GGA-PBEsol predicts that Sn3C2Ge (P63mc) (+3% biaxial strain in the (11-20) plane) has a lattice constant a of 3.820 Å, a lattice constant c of 19.80 Å, a density of 6.171 g/cm³, a mean distance to the nearest neighbour of 2.287 Å, a shortest distance from Ge to its first shell of neighbours of 2.553 Å and a longest distance from Ge to its first shell of neighbours of 2.734 Å.

PBEsol0 gives ordered In₀.₇₅Sc₀.₂₅N (#156) (on the lattice of In3AlN4) a calculated band gap of 2.36 eV.

GGA-PBE predicts that ordered Zr₀.₅Hf₀.₅O₂ (#65) (remark: doubtful) has an electron effective mass of 0.89 m_e.

GGA-PBE gives BaMnIrAs₂ (#119) a density of 8.235 g/cm³, a mean distance to the nearest neighbour of 2.664 Å, a lattice constant a of 4.007 Å, a lattice constant c of 13.42 Å and a mean distance from the Ir site to its 4 nearest neighbours of 2.478 Å.

MACE-MPA-0 (machine-learned potential) gives BaAl₂TiO₆ (#123) a lowest optical phonon at the zone centre (negative if imaginary) of -313.1 cm⁻¹.

GGA-PBEsol predicts that SrPbHf2O6 (P4/mmm) has a lowest optical phonon at the zone centre (negative if imaginary) of -99.04 cm⁻¹.

DFT-LDA predicts that MgZnO2 (Pm) (-2.25% biaxial strain in the (001) plane) has a hole mass (harmonic mean over directions) of 1.066 m_e.

GGA-PBEsol predicts that Pd₂Au₃Ag (#12) (+0.5% biaxial strain in the (001) plane) has a density of states within about 0.2 eV of the Fermi level of 0.342 states/eV per atom, an energy relative to the unstrained cell of 0.686 meV/atom and a mean in-plane stress, positive in tension of 1.192 GPa.

r²SCAN predicts that SnGeSeS₃ (#1) has a calculated smallest direct gap of 2.209 eV.

PBE+D3(BJ) predicts that Al4TeSe2S (P3m1) (-0.8% uniaxial strain along [1-100]) has an electron effective mass of 0.46 m_e.

GGA-PBEsol predicts that Nb₃VC₃Si (#156) has a density of states within about 0.4 eV of the Fermi level of 0.501 states/eV per atom.

PBE+D3 gives InS (#187) a calculated smallest direct gap of 0.723 eV. In experiments on InS (Pnnm), the smallest direct gap is 2.44 eV (single crystal, 300 K, optical measurements).

GFN1-xTB (tight binding) predicts that ordered AlP₀.₅As₀.₅ (#8) has a lowest optical phonon at the zone centre (negative if imaginary) of 64.41 cm⁻¹.

GGA-PBEsol gives TaAs (#186) a formation energy of 0.16 eV/atom.

EAM (force field) predicts that CoPd₂Ni₃ (#38) (-1.2% biaxial strain in the (001) plane) has a volume of 12.3 Å³/atom.

HSE03 gives In₅GaAsP₂Sb₃ (#6) (+1.8% shear strain between [010] and [001]) (remark: doubtful: the step to a band edge, which was taken from another method's bands, may not hold here) a calculated band gap of 0.00 eV.